Calculated properties

* (100)-oriented tetragonal WPtCu surface [#129], thickness t = 6.9 Å: DFT-PBEsol surface energy per unit area 2.81 J/m2
* (110)-oriented cubic LiScIrSb surface [#216], thickness t = 6.8 Å: HISS (remark: doubtful) WF 2.45 eV
* CsRbH2Cl4 [I422], (100) surface, 14.3 Å film: DFT-PBEsol ionization potential 7.08 eV
* orthorhombic Sc3PdO [#63], S substituting for O, substitution level 1/6: MACE-MPA-0 (machine-learned potential) energy of substitution 2.78 eV
* monoclinic Cd2Ga8Sb8TeS [#6]: DFT-r2SCAN V/N 29.0 A^3/atom
* rhombohedral Ca2RuZn3 [#166], La substituting for Ca, substitution level 1/8: DFT-PBEsol mean density of states in a window of roughly ±0.4 eV centred on EF 0.541 states/eV per atom
* (010)-oriented orthorhombic HfTiGe4 surface [#38], thickness t = 5.6 Å: AM05 theoretical VBM–CBM gap 0.00 eV
* Rh7Co2 [P-31m], neutral Co vacancy, 27-atom cell: r2SCAN+rVV10 (remark: not the ground state) mean density of states in a window of roughly ±0.4 eV centred on EF 1.268 states/eV per atom, spin polarization around the Fermi energy -5.25 %, net spin magnetization integrated over the cell 20.97 μ_B, largest single-site spin moment (m_max) 2.277 μ_B
* HfRu2Ge [Fm-3m], (110) surface, 8.8 Å film: MS1 (remark: doubtful: it includes the strain energy of another functional's geometry) surface energy per unit area 2.33 J/m2
* monoclinic Zr2CoGe2 [#12]: SevenNet-l3i5 (machine-learned potential) G_VRH 47.96 GPa, E_VRH 129.3 GPa, ν (Hill average) 0.348
* (100)-oriented tetragonal NiSn4 surface [#125], thickness t = 6.3 Å: DFT-HSE06 (remark: doubtful: it includes the strain energy of another functional's geometry) surface energy per unit area 0.33 J/m2
* TaMoCN [P3m1], neutral C-on-N antisite (next to 6 Ta), 32-atom cell, from the pure elements: PET-OMAD-S (machine-learned potential) formation enthalpy 1.95 eV
* IrPt4Pd3 [I4/mmm], (100) surface, 3.9 Å film: DFT-HSE06 (remark: doubtful: it includes the strain energy of another functional's geometry) surface energy per unit area 1.95 J/m2
* Mg2Al2Se3Te2 [P-3m1]: MACE-MPA-0+D3(BJ) (machine-learned potential) G_VRH 18.37 GPa, E_VRH 47.27 GPa, single-crystal elastic constant C11 84.59 GPa, single-crystal elastic constant C12 32.30 GPa, single-crystal elastic constant C13 13.02 GPa, single-crystal elastic constant C33 57.96 GPa
* tetragonal AgCuCdGeSe4 [#82], Au substituting for Ag, substitution level 1/4: DFT-PBEsol energy of substitution 0.42 eV
* triclinic NbSe2Cl2 [#2], W substituting for Nb, substitution level 1/6: rVV10 (remark: doubtful: the cell isn't fully relaxed) net spin magnetization integrated over the cell 0.805 μ_B, largest single-site spin moment (m_max) 0.073 μ_B
* (11-20)-oriented trigonal BaMnWO6 surface [#149], thickness t = 10.2 Å: DFT-r2SCAN ionization potential 5.91 eV
* Mg14ZrAl [Amm2]: MS-B86bl mean density of states in a window of roughly ±0.4 eV centred on EF 0.472 states/eV per atom
* BaCdBiF, (100) thin film, ~9 Å thick, indexed on the ordered crystal's axes, outermost Bi replaced by Sb: DFT-HSE06 theoretical minimum vertical band gap 1.147 eV
* hexagonal MgSc6Sn [#187]: DFT-r2SCAN mean density of states in a window of roughly ±0.4 eV centred on EF 1.329 states/eV per atom, G_VRH 36.74 GPa, E_VRH 91.66 GPa, single-crystal elastic constant C11 103.4 GPa, single-crystal elastic constant C12 43.58 GPa, single-crystal elastic constant C13 33.47 GPa
* cubic Ti6PtAu [#200]: optB88-vdW mean density of states in a window of roughly ±0.4 eV centred on EF 1.198 states/eV per atom
* orthorhombic Ba2HfZrF12 [#21]: SCAN+rVV10 (remark: doubtful: it includes the strain energy of another functional's geometry) E_mix (ref. BaZrF6 and BaHfF6, both Cmme) 0.082 meV/atom
* Co2Pt3Mn4 [C2/m]: DFT-PBEsol formation energy per atom -0.01 eV per atom
* (100)-oriented tetragonal Zr2Ag3 surface [#129], thickness t = 5.2 Å: DFT-HSE06 theoretical VBM–CBM gap 0.00 eV
* (110)-oriented cubic LiMgN surface [#216], thickness t = 8.8 Å: DFT (LDA) theoretical VBM–CBM gap 1.39 eV; vs experiment: bulk LiMgN (alloy, Fm-3m): band gap = 3.2 eV (photoacoustic spectroscopy)
* trigonal Pb5CdSe3Te3 [#156], S substituting for Te (site 3 of 3), substitution level 1/12: optB88-vdW (remark: doubtful: it includes the strain energy of another functional's geometry) energy of substitution -0.44 eV
* NiAuSn6 [R-3]: TM mean density of states in a window of roughly ±0.2 eV centred on EF 0.406 states/eV per atom
* GaBAl3N5 [Cm]: DFT-PBEsol mean clamped-ion dielectric constant 4.992, static refractive index n(0) averaged over directions 2.234
* triclinic TlSnCl3 [#2], Bi substituting for Sn, substitution level 1/6: rVV10 lattice parameter a 4.375 Å, lattice constant b 8.183 Å, lattice parameter c 8.710 Å, ⟨dNN⟩ (dopant site, 5-fold coordination) 2.893 Å, relative variation of the volume per atom 1.704 %
* TaNb2Mo5 [I4/mmm], (100) surface, 11.2 Å film: DFT-r2SCAN WF 4.51 eV
* rhombohedral HfGe3Si2N8 [#160], neutral Hf on the Ge site, 28-atom supercell: DFT-r2SCAN mean outward NN displacement Δr around the defect 0.101 Å, displacement d_max of the most displaced host atom 0.131 Å
* SrCa2Pd2 [P4/mbm], (100) surface, 11.8 Å film: MACE-MPA-0 (machine-learned potential) surface energy per unit area 0.55 J/m2